DFT results

Within DFT (LDA), alpha-GeTe (R3m, #160) (+2.25% biaxial strain in the (0001) plane) is found to have a volume of 26.0 Å3/atom. Experimentally, unstrained GeTe (Fm-3m) has a volume of 26.81 Å³/atom (diffraction).
TiVO4 (Pc) (+1.5% uniaxial strain along [001]) was studied in MACE-MPA-0 (machine-learned potential), where its volume equals 10.7 Å3/atom.
Within DFT-PBE, Ta2GaC MAX phase (-0.5% uniaxial strain along [0001]) is found to have a mean transverse normal strain of 0.178 %.
Within LAK, In (R-3m) is found to have a volume of 30.1 Å3/atom. Experiment gives In (I4/mmm) a volume of 26.02 Å³/atom (diffraction).
A 2D form of WMo2S6 (+2.4% biaxial strain in its plane) was studied in CHGNet 0.3.0+D3(BJ) (machine-learned potential), where its strain energy Es equals 15.62 meV/atom and its average in-plane stress σ2D (+ tensile, − compressive) equals 3.554 N/m.
InAlO3 (R3c, #161) (on the lattice of BiAlO3) was studied in DFT-PBEsol (remark: doubtful), where its hole effective mass mh* harmonically averaged over directions equals 1.894 m_e.
Within DFT (r2SCAN), YGa3 (Pm-3m, #221) is found to have an electronic DOS in a window of about ±0.2 eV centered on the Fermi energy of 0.389 states/eV per atom.
Within PBE0, GeSi5C6 (P3m1, #156) is found to have a theoretical direct band gap of 4.856 eV.
MnFeAs (P-62m, #189) was studied in DFT (r2SCAN), where its electronic DOS in a window of about ±0.2 eV centered on the Fermi energy equals 0.369 states/eV per atom, its spin polarisation near the Fermi level equals 39.44 % and its highest spin moment of any atom equals 3.489 μ_B. Experimentally, MnFeAs (P4/nmm) has an ordered moment of 3.6 μB (for Mn, neutron diffraction).
Within WC, Ni2SO (P4/mmm, #123) (remark: doubtful) is found to have a theoretical Eg of 0.00 eV.
HfVN2 (Pmmn, #59) was studied in MACE-MPA-0 (machine-learned potential), where its bulk modulus B0 equals 232 GPa.
Within PBE+D3(BJ), In4Te2SeS (P3m1, #156) is found to have a volume of 31.4 Å3/atom.
Within PBE+U, Sr4Fe6WO16 (Fmm2, #42) is found to have an E_form of -2.26 eV per atom.
Within PBE+D3, 3R β-In2Se3 is found to have a volume of 25.8 Å3/atom. Experimentally, it has a volume of 27.85 Å³/atom (diffraction).
TiSi3O8 (P3, #143) (at 1.5 GPa) was studied in hybrid DFT (HSE06), where its theoretical Eg equals 6.07 eV.
ZrSiO4 (P321, #150) was studied in DFT (r2SCAN), where its theoretical Eg equals 5.16 eV. In the lab, ZrSiO4 (I41/amd) shows a band gap of 7.1 eV (estimate from synchrotron-excited luminescence spectra).